First-principles data

With r2SCAN+rVV10, we obtain for TiVSnC (space group P-3m1, No. 164) a V/N of 14 Å3/atom.

Calculations on Ag2GeO3 (space group Cmc2_1, No. 36) with hybrid DFT (HSE06) yield a calculated lowest direct bandgap of 1.55 eV.

With DFT (r2SCAN), we obtain for Zr3Al (space group I4/mmm, No. 139) a V/N of 21 Å3/atom. In experiments on Zr3Al (Pm-3m), the volume is 21.18 Å³/atom (diffraction).

With DFT (r2SCAN), we obtain for Ti2TaTl (space group P4/mmm, No. 123) a K_0 of 119 GPa.

Calculations on ScSbTe3 (space group Pnma, No. 62) with HSE06, with r2SCAN's spin-orbit correction yield a calculated energy gap of the photodiode's absorbing layer of 0.93 eV.

With DFT (r2SCAN), we obtain for AgAuS2 (space group C2/m, No. 12) a K_0 of 33 GPa.

Calculations on YHf2Ga9 (space group P4/mmm) with DFT (r2SCAN) yield a magnetization M of 0.0 μB per atom.

With hybrid DFT (HSE06), we obtain for sulvanite-type Cu3NbS4 a magnetization M of 0.0 μB per atom.